Simulation summary

We ran hybrid DFT (HSE06) on RbHS (11$\bar{2}$0) (space group R3m, No. 160) (15.5 Å film) and found that its theoretical minimum vertical band gap is 3.929 eV.
When MgZn$_{5}$Se$_{4}$Te$_{2}$ (10$\bar{1}$0) (space group P31m, No. 157) (6.2 Å film) is calculated with DFT (r2SCAN), the theoretical minimum vertical band gap is 2.934 eV.
When Rb$_{2}$TeCl$_{2}$Br$_{4}$ (101) (space group I4/m, No. 87) (12.2 Å film) is calculated with HSEsol+SOC, the theoretical minimum vertical band gap is 2.852 eV.
When SnGeSeTe (010) (space group Cc, No. 9) (4.2 Å film) is calculated with HISS, the theoretical minimum vertical band gap is 1.492 eV.
We ran WC on Cu$_{2}$CdGeS$_{3}$Te (space group Cm, No. 8) and found that its theoretical minimum vertical band gap is 0.153 eV.
We ran HISS on a film, in (110) orientation, of BaPdTe (about 11 Å thick (on the ordered crystal's own axes)) and found that its theoretical minimum vertical band gap is 1.284 eV.
When Sr$_{4}$BiBr$_{5}$ (100) (space group C2/m, No. 12) (9.2 Å film) is calculated with HISS+SOC, the theoretical minimum vertical band gap is 2.002 eV.
When Ti3Pt2NiGe3 (space group P3m1) is calculated with hybrid DFT (HSE06), the theoretical minimum vertical band gap is 1.722 eV and the hole eff. mass (directional harmonic avg.) is 0.698 m_0.
We ran DFT (LDA) on a free-standing 2D crystal of SnS (space group Cmc2$_{1}$, No. 36) (5 layers) and found that its theoretical minimum vertical band gap is 1.137 eV. As measured, bulk SnS (orthorhombic layered, Pnma) has a smallest direct gap of 1.33 eV (single crystal, 300 K, spectroscopic ellipsometry).
When MgSn$_{3}$O$_{4}$ (space group C2/m, No. 12) is calculated with HSEsol, the theoretical minimum vertical band gap is 1.712 eV.
We ran DFT (r2SCAN) on BeZnSe$_{2}$ (100) (space group Pmn2$_{1}$, No. 31) (9.5 Å film) and found that its theoretical minimum vertical band gap is 2.855 eV.
We ran HSE12 on a sheet of As2O3 (space group P21) (2 layers) and found that its theoretical minimum vertical band gap is 5.470 eV. In the lab, bulk As2O3 (monoclinic, P21/c) shows a band gap of 4.0 eV.